DFT results

With r2SCAN+rVV10, we obtain for Zr2NbTe7 (I4/mmm) a bulk modulus of 87 GPa.
With r2SCAN meta-GGA, we obtain for ZrBeSi (P63/mmc) (spin-orbit: if heavy) a resistivity at 300 K of a square wire 8 nm wide in r2SCAN, with any correction for spin-orbit coupling of 59.3 μΩ cm.
Calculations on Bi3Co2NbO9 (P21/c) with r2SCAN+U yield a largest atomic moment of 2.61 μB, a magnetisation of 0.00 T and a lead of parallel spins over the best other order of -28.6 meV per magnetic atom.
With r2SCAN meta-GGA, we obtain for YGaAl(10-13) (#194) (remark: perhaps lowered by a distortion) a surface energy of 1.3 J/m².
Calculations on Lu3TaO7 (#20) with r2SCAN, at 300 K with vibrations yield a volume at 300 K with vibrations by r2SCAN of 12.84 Å³ per atom.
With r2SCAN+D4, we obtain for zirconium tritelluride (#63) a shear modulus of 11 GPa and a Young's modulus of 30 GPa.
With r2SCAN meta-GGA, we obtain for CsBa2GeO4F(110) (#140) a surface energy of 0.6 J/m².
With r2SCAN meta-GGA, we obtain for FeMo3S4(001) (#2) a surface energy of 0.5 J/m².
With r2SCAN meta-GGA, we obtain for ScOs2Ga (#225) a least plasma energy over polarisations of 5.94 eV, a ratio of the second-greatest to the greatest of the three principal plasma energies of 1, a share of sunlight that a flat surface absorbs of 37 %, a transmittance of daylight through a film 10 nm thick of 56 %, a plasmonic quality −ε1/ε2 at 633 nm of 0.69 and a reflectance at 633 nm of 51 %.
With Boltzmann equation in r2SCAN, we obtain for LiGaGe2N4 (#31) a share of the lattice thermal conductivity that is tunnelling between modes at 300 K by the Boltzmann equation in r2SCAN of 0.19 %, a ratio of the best direction's lattice thermal conductivity to the worst's at 300 K by the Boltzmann equation in r2SCAN of 1.36, a lattice thermal conductivity in its worst direction at 300 K by the Boltzmann equation in r2SCAN of 55.16 W/(m K), a mean width of the phonons, as a share of their frequency, at 300 K by the Boltzmann equation in r2SCAN of 0.31 % and a mean lattice thermal conductivity in r2SCAN at 300 K of 67.3 W/(m K).
Calculations on terbium metaborate (#15) with r2SCAN meta-GGA (remark: 4f moments left out) yield a magnetic moment of 0.0 μB per atom.
Calculations on B3O2F5(10-6) (#14) with r2SCAN meta-GGA yield a surface energy of 0.1 J/m².
When MgTe (P63mc) is measured, the volume is 32.42 Å³/atom (diffraction). Calculations on rock-salt magnesium telluride with r2SCANh yield a volume of 26 Å³ per atom.
Calculations on Zn2HfSnN4 (Pc) with DD-RSH-CAM with spin-orbit coupling yield a calculated band gap of 3.1 eV.
With r2SCAN meta-GGA, we obtain for Nb5PS4(10-13) (#187) a surface energy of 1.5 J/m².
With r2SCAN+rVV10, we obtain for BeInAlSiAs4 (I-4) a magnetic moment of 0.0 μB per atom.
With r2SCAN+rVV10, we obtain for zinc tin arsenide(100) (#112) a surface energy of 0.9 J/m².
With r2SCAN+rVV10, we obtain for Cs2TeSeS (#9) a density of 4.52 g/cm³, an energy above competing phases of 2 meV/atom and a cohesive energy of 3.01 eV/atom.
Measurements on BN (hexagonal, P63/mmc) find a band gap of 6.4 eV (approximate). With HSE06 hybrid DFT, we obtain for boron nitride (#38) a calculated band gap of 2.7 eV.
Calculations on PdSbAs (#198) with r2SCAN meta-GGA yield a logarithmic mean energy of the phonons that couple in r2SCAN of 14.2 meV and a product of λ and the phonons' mean square energy in r2SCAN of 79 meV².
With r2SCAN+rVV10, we obtain for Pb2HfSe4 (#55) a density of 7.75 g/cm³, an energy above competing phases of 46 meV/atom and a cohesive energy of 4.38 eV/atom.
With r2SCAN meta-GGA, we obtain for MgSe2 (Pnnm) a volume of 23 Å³ per atom.
With HSE06, on the structure from r2SCAN, we obtain for YThO2N (#156) an electronic permittivity in HSE06 of 5.11.
With strained cells' stresses (r2SCAN+rVV10), we obtain for SrCaPbSe3 (#107) (temperature: 600, bands: hse06, carriers: electrons, doping: 19) a longitudinal modulus, as AMSET was given it of 90 GPa.